First-principles data

With LDA, we obtain for Hf2VWMn4 (space group R-3m, no. 166) (on the lattice of Ti2VWMn4) an average DOS within approximately ±0.2 eV of the Fermi level of 0.584 states/eV per atom.

Calculations on Si6C5Ge (space group Cm, no. 8) (-1.6% uniaxial strain along [001]) with PBEsol yield a unit-cell parameter a of 14.25 Å, a lattice constant b of 3.125 Å, a cell length c of 6.386 Å, a crystallographic density Dx of 3.608 g/cm3, a mean nearest-neighbor separation of 1.919 Å and a shortest C nearest-neighbour distance of 1.867 Å.

Calculations on AlSb (aluminium antimonide) (-3% uniaxial strain along [001]) with SevenNet-0 (machine-learned potential) yield an energy difference ΔE with respect to the unstrained lattice of 3.240 meV atom⁻¹ and an axial stress under uniaxial loading (tensile positive) of -1.101 GPa.

Calculations on Hf2MoWSi8 (space group C222, no. 21) with PBE yield a volume of 14.9 Å^3/atom.

With PBEsol, we obtain for S (elemental sulfur) (space group P3_121, no. 152) a volume of 24.8 Å^3/atom. In experiments on S (Fddd), the volume is 25.78 Å³/atom (diffraction).

With r2SCAN, we obtain for SiGe5N8 (space group Pm) (-0.75% biaxial strain in the (010) plane) a maximum first-shell Si–neighbour separation r_max of 1.777 Å and an out-of-plane strain ε⊥ for the (010) orientation of 0.335 %.

With PBEsol, we obtain for Pd2Ni2GeSi3 (space group Pm) (+0.5% biaxial strain in the (001) plane) a unit-cell parameter a of 5.421 Å, a lattice constant b of 3.422 Å, a cell length c of 5.875 Å, a crystallographic density Dx of 7.422 g/cm3, a mean nearest-neighbor separation of 2.348 Å and a shortest Ge nearest-neighbour distance of 2.332 Å.

With PBEsol, we obtain for tetragonal lead tungsten oxide a volume of 14.8 Å^3/atom. As measured, it has a volume of 14.91 Å³/atom (1 K, diffraction).

Calculations on Ba2ZrHfO6 (space group Fm-3m, no. 225) with PBE yield a heat of formation of -3.37 eV atom⁻¹.

Calculations on InAl3B2N6 (space group P3m1, no. 156) with PBE yield an electron effective mass of 0.52 m_e.

With PET-OMat-S (machine-learned potential), we obtain for ScAlN2 (space group C2/m) (-2% uniaxial strain along [001]) a volume of 10.0 Å^3/atom.

With PBE, we obtain for Na3VAs2Cl2 (space group Fmm2, no. 42) a hole effective mass (harmonic mean over directions) of 0.907 m_e.